MgSiP2 in Pna21 / PBEsol (remark: doubtful: it includes the strain energy of another functional's geometry) / E<sub>f</sub> -0.41 eV atom⁻¹
triclinic Al<sub>4</sub>W in P1, neutral tungsten antisite on the aluminum site (W<sub>Al</sub>) (site 6 of 7), 30-atom cell, W-rich / PBEsol (remark: doubtful: it relaxed to a cell whose proportions differ from the given one's by over 8%) / defect formation energy 0.92 eV
HfTaCN in R3m, (11-20) surface, 9.5 Å film / rev-vdW-DF2 / vacuum work function 3.80 eV
chalcopyrite CGSe / PBE+U / calculated VBM–CBM gap 0.70 eV; vs measured: band gap 1.7 eV (experimental value quoted from Samanta)
CoNi in R-3m, (11-20) surface, 7.3 Å film / PBEsol (remark: doubtful) / spin polarisation of the electronic states near the Fermi level -70.42 %
B1 yttrium monobismuthide, (001) surface plane, 18.7 Å film / r²SCAN (remark: doubtful: it includes the strain energy of another functional's geometry) / surface energy per unit area 0.51 J m-2
trigonal AlInAs<sub>2</sub> in P-3m1, (10-10) surface plane, 10.0 Å film / PBEsol / calculated VBM–CBM gap 0.00 eV
willemite-II trisilicon tetranitride, carbon at the nitrogen position (C<sub>N</sub>), 12.5% C / r2SCAN+D4 / calculated maximum gap around the Fermi energy 3.063 eV / calculated HOMO-LUMO gap 0.000 eV; vs measured: undoped Si3N4 (amorphous): band gap 5.0 eV (approximate value)